DFT results

Compound & Space group & System & Method & Remark & Work function φ [eV] & expt. \\
\hline
NbIr3 & Pm-3m & (111) surface, 9.1 Å film & DFT-PBE & - & 5.19 & - \\
3R-NbSe$_2$ & - & atomically thin sheet, 3L & DFT (LDA) & doubtful: the result may have an error that comes from the set-up or the analysis & 5.87 & NbSe2 (P63/mmc): work function 5.9 eV \\